Calculated properties

rVV10 run on SnNbS2Se2 (space group P3m1) finished: D(E) averaged from about 0.2 eV below to about 0.2 eV above EF = 0.532 states/eV per atom
PET-OMAD-S (machine-learned potential) run on zincblende BeS, ε_[001] = -3%, uniaxial finished: mean atomic volume = 14.0 Å^3/atom
r2SCAN run on NiCu3 (space group Pmmm), under biaxial strain of -3.6% in the (001) plane finished: D(E) averaged from about 0.2 eV below to about 0.2 eV above EF = 0.467 states/eV per atom, mean magnitude of the group velocity on the Fermi surface = 5.446 10⁵ m/s
PBEsol run on PtNi6CuAl8 (space group Pmmm) finished: calculated bandgap = 0.00 eV
PBEsol run on Ba2SrTi3O9 (space group Amm2) finished: electron band mass = 0.65 mₑ
PET-OMat-S (machine-learned potential) run on Rb2K2PCl (space group R-3m) finished: arithmetic mean of the Voigt and Reuss shear moduli = 4.85 GPa, VRH Young's modulus = 12.41 GPa, stiffness matrix element C11 = 18.19 GPa, stiffness matrix element C12 = 6.50 GPa, stiffness matrix element C13 = 5.42 GPa, stiffness matrix element C33 = 14.10 GPa
rev-vdW-DF2 run on GeBiSb3Te7 (space group P3m1), biaxially strained by +1.5% in the (0001) plane, cell otherwise fixed finished: E_strain = 4.113 meV atom⁻¹, mean in-plane stress (negative in compression) = 1.342 GPa
PBE run on YGaN2 (space group P4/mmm) (remark: doubtful) finished: D(E) averaged from about 0.2 eV below to about 0.2 eV above EF = 0.130 states/eV per atom
PBE+U run on Sr2Mn2Zn5F18 (space group P-1) finished: length of lattice vector a = 6.970 Å, cell length b = 7.453 Å, c-axis lattice parameter = 7.728 Å
PBEsol+U run on CaCo2S4 (space group Fd-3m) finished: electron band mass = 0.58 mₑ
PET-OMAD-S (machine-learned potential) run on ordered Sn0.4Ge0.2Si0.4 (space group Imm2), ε_[100] = -1.2%, uniaxial finished: mean atomic volume = 25.7 Å^3/atom
HSE06 run on TiO2 (space group P4_2/nmc) finished: calculated bandgap = 3.99 eV [lab value: TiO2 (tetragonal): band gap 3.05 eV]
r2SCAN+rVV10 run on ReSTe (space group P-6m2), 4 GPa finished: magnetic moment = 0.14 μB per atom
SevenNet-l3i5 (machine-learned potential) run on Sr3NbZr2O9 (space group P4/mmm) finished: mean atomic volume = 14.5 Å^3/atom
HSE06@PBE run on MgSn2O3 (space group P4mm) finished: calculated bandgap = 1.91 eV
PET-OMat-S (machine-learned potential) run on ordered Hf0.5Ti0.5Se2 (space group Cmmm) (remark: without LO-TO splitting) finished: maximum zone-center phonon frequency (no LO-TO splitting) = 286 1/cm
HSE06 run on SnAsBr (space group P3m1) finished: calculated smallest direct gap = 1.511 eV
PBEsol run on Li2CaTa2O7 (space group I4/mmm), in the unit cell of Li2SrTa2O7 finished: electron band mass = 0.42 mₑ
PBE run on Ag2CuO2 (space group R-3m) finished: mean atomic volume = 12.5 Å^3/atom
PBE+D3(BJ) run on NbMoS4 (space group P-6m2), under biaxial strain of +1% in the (0001) plane finished: lattice strain Δd/d0 of the (0001) planes = -0.221 %
PET-OMat-S (machine-learned potential) run on MgCoO2 (space group R-3m) finished: bulk modulus K = 145 GPa
PBEsol run on GaBN2 (space group P-62m) finished: calculated smallest direct gap = 2.316 eV
PBEsol run on ZnCl2 (space group Pna2_1) finished: length of lattice vector a = 6.381 Å, cell length b = 7.813 Å, c-axis lattice parameter = 6.102 Å, density = 2.975 g cm⁻³, avg. NN distance rNN = 2.264 Å, minimum first-shell distance around Zn = 2.263 Å [lab value: a = 6.443, b = 7.693, c = 6.125 Å (X-ray diffraction, on the paper's own axes), density 2.98 g/cm³ (δ, calculated from lattice parameters)]
r2SCAN run on Cd2HgS3 (space group I-4m2), under biaxial strain of +1% in the (001) plane finished: lattice strain Δd/d0 of the (001) planes = -1.557 %
PBE run on AgNi2Sn (space group Fm-3m) finished: calculated bandgap = 0.00 eV
MACE-MPA-0 (machine-learned potential) run on B1 YSe, under biaxial strain of -1.2% in the (001) plane finished: E_strain = 4.595 meV atom⁻¹, mean in-plane stress (negative in compression) = -2.630 GPa
PBE run on ordered CuGa0.5Al0.5O2 (space group P-3m1) finished: mean atomic volume = 10.9 Å^3/atom
GW (G₀W₀@PBE) run on tetragonal BaTiO3 (space group P4mm) finished: calculated bandgap = 3.33 eV [lab value: band gap 3.3 eV (tetragonal)]
PET-OMat-S (machine-learned potential) run on Bi2FeAlO6 (space group R3), under biaxial strain of -2% in the (0001) plane (remark: not the ground state) finished: mean atomic volume = 11.8 Å^3/atom
r2SCAN+SOC run on LaGaGe (space group I4_1md) finished: formation enthalpy = -0.85 eV per atom
PET-OMAD-S (machine-learned potential) run on wurtzite Si0.5Ge0.5 (space group P6_3mc) finished: arithmetic mean of the Voigt and Reuss shear moduli = 47.14 GPa, VRH Young's modulus = 117.5 GPa, ΔE (vs. R-3m phase) = 4.83 meV atom⁻¹
MACE-MPA-0+D3(BJ) (machine-learned potential) run on Zn2HfSnO6 (space group R3) finished: bulk modulus K = 145 GPa